According to HSE, rhombohedral Ce1 O16 Th7 (space group #166) has a calculated bandgap of 3.5 eV.
At the the study of adsorption in HSE06 (starting from r²SCAN's structures) level, a (001)-oriented orthorhombic Cd17 Ge1 Rh27 V6 Zn12 surface (space group #42) shows a DFT-HSE06 adsorption energy of atomic hydrogen of -0.10 eV.
According to HSE, monoclinic Ga2 S1 Te2 (space group #9) has a calculated minimum direct band gap of 2.37 eV and a calculated E_gap with SO coupling of 2.15 eV.
According to r²SCAN+rVV10, 1T-NbS2 (space group P-3m1) (no spin) has a calculated bandgap of 0.0 eV. Experimentally, NbS2 (P63/mmc) has a band gap of 0 eV (a metal, no gap).
According to r²SCAN+rVV10, orthorhombic Li2 Se2 Zn1 (space group #31) has a calculated bandgap of 2.7 eV.
At the r²SCAN+rVV10 level, a (411)-oriented cubic O7 Pa2 Pb2 surface (space group #227) shows a specific surface energy of 1.0 J/m^2.
At the r²SCAN level, a (110)-oriented tetragonal Ca1 Cs2 Ge1 O4 surface (space group #82) (remark: perhaps lowered by a distortion) shows a specific surface energy of 0.7 J/m^2.
At the HSE06+D3 level, monoclinic As2 Se3 (space group #14) shows a total magnetic moment per atom of 0.0 Bohr magnetons per atom.
At the r²SCAN level, a neutral O monovacancy in orthorhombic O15 Pb5 Ti4 Zr1 (space group #35) (O-rich) shows a formation energy of 5.2 eV.
According to r²SCAN, a (11-20)-oriented rhombohedral F1 Pb26 Rb1 Se26 surface (space group #160) has a specific surface energy of 0.3 J/m^2.
According to HSE, monoclinic O7 Si2 Y2 (space group #12) has a calculated bandgap of 5.6 eV.
At the r²SCAN+rVV10 level, trigonal I2 Mg2 S1 (space group #164) shows an atomic volume of 27 Å3/atom.